CN₃SO₂F₃ (P2₁/c) / r2SCAN+rVV10 / volume: 13.5 Å³/atom; vs measured: volume = 14.50 Å³/atom (150 K, diffraction)
Sr6PuO8 (Fm-3m) / r2SCAN+U / volume: 18.0 Å³/atom
Tl₃MoF₇ (Cm) / r2SCAN+U / volume: 18.5 Å³/atom
La₂Cu₃Si₃ (Amm2) / r2SCAN / volume: 18.7 Å³/atom
Ba5Pd2O9 (P321) / r2SCAN / volume: 16.5 Å³/atom
Ta2BeP (P21/m) / r2SCAN / volume: 13.4 Å³/atom
C₁₈H₃₂CdN₆O₆S₂ (P-1) / r2SCAN+rVV10 / volume: 8.5 Å³/atom
C₈H₁₆CuF₆N₄O₄ (C2/c) / r2SCAN+rVV10 / volume: 8.5 Å³/atom
K₃Sr(BO₃)₂ (P-3m1) / r2SCAN / volume: 16.3 Å³/atom
NaCrNpO₆ (C2/c) / r2SCAN / volume: 13.3 Å³/atom
V₃FePt₆ (P2₁/m) / r2SCAN / volume: 14.4 Å³/atom
Mn₂PtO₆ (P321) / r2SCAN+U / volume: 9.7 Å³/atom
C₁₆H₁₉NO (P-1) / r2SCAN+rVV10 / volume: 8.5 Å³/atom
Ca2CoFeO6 (P-1) / r2SCAN+U / volume: 10.6 Å³/atom
Ru₂HfGa (P4/mmm) / r2SCAN / volume: 15.2 Å³/atom
C₁₃H₁₀N₂O₄ (Pc) / r2SCAN+rVV10 / volume: 9.3 Å³/atom
Y₂Rh₄IrB₄ (Fmmm) / r2SCAN / volume: 13.5 Å³/atom
La₅Zn₂Al (I4/mcm) / r2SCAN / volume: 29.7 Å³/atom
BaNdCuO₂(BO₃) (P4bm) / r2SCAN+U / volume: 12.7 Å³/atom
La5TeS4 (Immm) / r2SCAN+rVV10 / volume: 26.9 Å³/atom
Co(O2)F2 (P2/c) / r2SCAN+U+rVV10 / volume: 13.6 Å³/atom
C₁₅H₁₈BrNO₃ (P2₁) / r2SCAN+rVV10 / volume: 9.2 Å³/atom
NiAgZn₂ (R-3m) / r2SCAN / volume: 13.8 Å³/atom
Hg₂WO₄ (C2/c) / r2SCAN / volume: 16.4 Å³/atom
Hf₂WGa₂ (P4/mbm) / r2SCAN / volume: 17.4 Å³/atom
Ba3CaZn2 (P4/mmm) / r2SCAN / volume: 40.4 Å³/atom
Ca₂Rh₃AlSi₄ (P-4m2) / r2SCAN / volume: 16.9 Å³/atom
Sr₃Ce₂ThP₆ (C2/m) / r2SCAN+rVV10 / volume: 26.8 Å³/atom
FrP₃O₈ (P-3) / r2SCAN / volume: 14.2 Å³/atom
Pd₈Al (I4/mmm) / r2SCAN / volume: 14.7 Å³/atom
Rb₂KZnBr₅ (I4/mcm) / r2SCAN+rVV10 / volume: 33.2 Å³/atom
Cs₃Ge₂Br₇ (I4/mmm) / r2SCAN+rVV10 / volume: 36.0 Å³/atom